DFT results

BeLiAs (P4/nmm), neutral Li vacancy, 48 atoms/cell by optB88-vdW → computed widest DOS gap near the Fermi level E_F 1.261 eV, computed highest occupied to lowest unoccupied eigenvalue gap 0.000 eV
Sn2Ge2SSe3 (Pm), neutral Se vacancy (site 4 of 6), 32 atoms/cell by HSE06 → computed widest DOS gap near the Fermi level E_F 0.960 eV, computed highest occupied to lowest unoccupied eigenvalue gap 0.960 eV
Al2ZnO4 (Cmcm) by mBJ → computed widest DOS gap near the Fermi level E_F 5.305 eV, computed highest occupied to lowest unoccupied eigenvalue gap 5.305 eV
SnMg4SiO8 (F-43m) by PBE0@PBE → computed widest DOS gap near the Fermi level E_F 5.794 eV, computed highest occupied to lowest unoccupied eigenvalue gap 5.794 eV
Li2TaNbO6 (R3), Ti substituting for Ta, 1 in 4 by LDA → computed widest DOS gap near the Fermi level E_F 3.260 eV, computed highest occupied to lowest unoccupied eigenvalue gap 0.000 eV
BN (P-6m2), Si substituting for N (site 2 of 2), 1 in 18 by HSE06@PBE → computed widest DOS gap near the Fermi level E_F 2.251 eV, computed highest occupied to lowest unoccupied eigenvalue gap 1.568 eV, total spin moment per cell 1 Bohr magnetons, maximum spin magnetic moment on a single atom 0.243 Bohr magnetons [expt.: undoped BN (P-6m2): optical gap = 6.04 eV (deep-UV cryogenic micro-photoluminescence of the exciton)]
ZrHfSi2O8 (I-4m2) by LDA → computed widest DOS gap near the Fermi level E_F 4.582 eV, computed highest occupied to lowest unoccupied eigenvalue gap 4.582 eV
ZrHf3O8 (P-4m2), Ta at the Hf position (site 1 of 2), x_Ta = 8.33% by LAK → computed widest DOS gap near the Fermi level E_F 3.923 eV, computed highest occupied to lowest unoccupied eigenvalue gap 0.684 eV